DFT results

| Compound | Symmetry | Case | Functional | Remark | Result | measured |
|---|---|---|---|---|---|---|
| tetragonal silicon disulfide | No. 122 | under biaxial strain of +1.6% in the (001) plane, other dimensions fixed | DFT (PBE) | - | lowest optical phonon at the zone centre (negative if imaginary) 107.7 cm⁻¹; mean electronic relative permittivity 4.947; long-wavelength refractive index (mean over directions) 2.224; birefringence (extraordinary less ordinary index) 0.034 | - |
| h-boron nitride | No. 194 | under biaxial strain of +1.2% in the (0001) plane | r2SCANh | - | theoretical smallest direct gap 4.793 eV | BN (hexagonal (layered), P63/mmc): smallest direct gap 6.42 eV (film, 300 K, photocurrent excitation spectroscopy) |
| MnZnC2O6 | R-3 | - | r2SCAN meta-GGA | doubtful | hole mass (harmonic mean over directions) 3.532 m_e | - |
| Sn2ZrS5Se | No. 156 | - | PBE+D3(BJ) | - | mean electron mass 0.62 m_e | - |
| FePt | Pm-3m | - | DFT (PBEsol) | not the ground state | volume 13.7 Å³/atom | FePt (P4/mmm): volume 13.70 Å³/atom (diffraction) |
| cobalt fluoride | No. 136 | under biaxial strain of +1.6% in the (001) plane, other dimensions fixed | DFT (PBEsol) | - | lowest optical phonon at the zone centre (negative if imaginary) 92.05 cm⁻¹ | - |
| Ga2AlN3 | P3m1 | - | PET-MAD-S 1.6 (machine-learned potential) | - | lowest optical phonon at the zone centre (negative if imaginary) 127.8 cm⁻¹ | - |
| Ca2SnPBr3 | No. 123 | +1.5% axial strain along [100] at fixed cross-section | DFT (PBEsol) | - | theoretical band gap 0.00 eV | - |
| Ba2ZrSnO6 | No. 225 | strained +3.6% in shear between [001] and [110] | DFT (PBEsol) | - | theoretical smallest direct gap 4.187 eV | unstrained BaZr0.5Sn0.5O3 (alloy, Pm-3m): band gap 4.2 eV (UV-vis diffuse reflectance at room temperature) |
| SrMnO3 | C2221 | - | PBE+U | - | energy of formation -2.51 eV/atom | - |
| CsCl-type PdMn | - | - | DFT (PBE) | - | largest spin moment on one atom 3.688 μB | PdMn (P4/mmm): ordered moment 4.4 μB (for Mn, neutron diffraction) |
| TaHfCN | No. 156 | - | DFT (PBEsol) | - | lowest optical phonon at the zone centre (negative if imaginary) 90.23 cm⁻¹ | - |
| covellite CuS | P63/mmc | +3.6% uniaxial strain along [0001] | r2SCAN+D3(BJ) | - | density of states within about 0.4 eV of the Fermi level 0.281 states/eV per atom; energy relative to the unstrained cell 10.67 meV/atom; uniaxial stress, positive in tension 5.787 GPa | - |
| Cr3CuN | No. 221 | - | DFT (PBEsol) | - | density of states within about 0.4 eV of the Fermi level 1.196 states/eV per atom | - |
| Sn6GeSi9 | No. 160 | under uniaxial strain of -1.5% in the [11-20] direction | DFT (PBE) | - | theoretical band gap 0.00 eV | - |
| alpha-silicon nitride | - | - | B3LYP | - | theoretical band gap 6.67 eV | optical gap 5.6 eV (powder, diffuse reflectance edge) |